Simulation summary

crystal, space group, case, functional, remark, calculated electronic band gap [eV], expt.
AgGaSeS, Cc, -, DD-r2SCANH with spin-orbit coupling, -, 2.1, "AgGaSeS (alloy, I-42d): band gap 2.33 eV (nanostructure, UV-vis absorption edge extrapolation)"
orthorhombic SmBi3O4Cl4, #25, -, DFT-HSE06, 4f levels left out, 3.7, -
tetragonal CuInSiS4, #82, -, DFT-HSE06, -, 2.8, -
tetragonal MgGeAs2 (magnesium germanium diarsenide), #122, -, HSE06+D3, -, 1.8, -
monoclinic Cs5Ga3Se7, #12, -, DD-r2SCANH with spin-orbit coupling, -, 4.1, -
orthorhombic HfTe3 (hafnium tritelluride), #63, -, r2SCAN+rVV10, -, 0.0, -
trigonal MgZn7O8, #156, start: HSE06, GW (G0W0@HSE06), -, 3.8, -
Sr2YTaO6, P21/c, -, DFT-HSE06, -, 5.5, "band gap 4.7 eV (powder, diffuse reflectance)"